Calculated properties

r2SCAN run on Ru2SrO6 (P-31m, trigonal) finished: a = 5.266 Å, cell length c = 5.117 Å; vs lab value: a = 5.207, c = 5.222 Å (7.5 K, neutron powder diffraction)
HSE06 run on PtPd5As (P4/mmm), Al substituting for As, 1 in 4 finished: N(E) within ~0.4 eV of E_F = 0.415 states/eV per atom
r2SCAN run on Li2O, (311) film, about 14 Å thick, with Na for the outermost Li finished: EA = 1.1 eV
r2SCAN run on ordered Mg0.5Zn0.5S0.875Se0.125 (Pm, monoclinic), Cl_{S} center (site 5 of 7), substitution level 1/14 finished: a = 6.885 Å, unit cell dimension b = 3.933 Å, cell length c = 12.87 Å, average distance from the impurity site to the 4 nearest atoms = 2.829 Å, volumetric strain based on volume per atom = 1.283 %
SevenNet-0+D3(BJ) (machine-learned potential) run on CdZn7S6Te2 (P3m1) finished: elastic stiffness c44 = 15.54 GPa, Poisson's ratio (Hill) = 0.368
SevenNet-0+D3(BJ) (machine-learned potential) run on AgCaF4 (I41/a, tetragonal) finished: elastic stiffness c44 = 13.63 GPa, Poisson's ratio (Hill) = 0.368, longitudinal wave velocity of the polycrystalline aggregate = 4.181 km s⁻¹, polycrystalline transverse sound velocity = 1.912 km s⁻¹, θ_D from elastic constants = 265.2 K
HSE12 run on AgCaSb (Pnma, orthorhombic), (010) slab, 6.8 Å thick film finished: theoretical band-gap energy = 1.0 eV
HSE06 run on CoRuScP2 (I-4m2, tetragonal) finished: N(E) within ~0.2 eV of E_F = 0.278 states/eV per atom
optB88-vdW run on NiCoCuS4 (Imma, orthorhombic), V_{Cu}[0] center, supercell size: 28 atoms, reference: pure elements (remark: doubtful: it includes the strain energy of another functional's geometry) finished: formation enthalpy = 1.1 eV
PBEsol run on Sc2Ir3Ga (P-3m1) (remark: without LO-TO splitting) finished: maximum zone-center phonon frequency (no LO-TO splitting) = 300 cm⁻¹
HSE06 run on TlMnAlF6 (P312), neutral He interstitial, 27-atom cell, from the pure elements finished: formation enthalpy = 0.1 eV
TM run on InRbPo (Cmcm, orthorhombic), (001) slab, 8.3 Å thick film finished: valence band maximum below the vacuum level = 3.5 eV
PBEsol run on sodium hexafluorogallate (R-3, rhombohedral), V_{Na}[0] center (site 1 of 2), calculated in a cell of 30 atoms finished: net μ_spin per cell = 1 Bohr magnetons, maximum local spin moment = 0.107 Bohr magnetons
BEEF-vdW run on Zn6Ca5Sr (Cmmm, orthorhombic), (010) slab, 7.8 Å thick film finished: E_vac − E_F = 3.3 eV
PET-MAD-S 1.6 (machine-learned potential) run on RbNa2TaSe4 (I-42m), (100) surface, 3.8 Å film finished: γ_surf = 0.3 J m-2
PBEsol run on AuCsTe, (001) slab, ≈14 Å thick, Cs → Rb substitution at the outermost Cs sites finished: mean nearest-neighbor separation = 2.962 Å, out-of-plane distance between the outermost atoms = 11.59 Å, substituent–host NN distance in the slab = 3.609 Å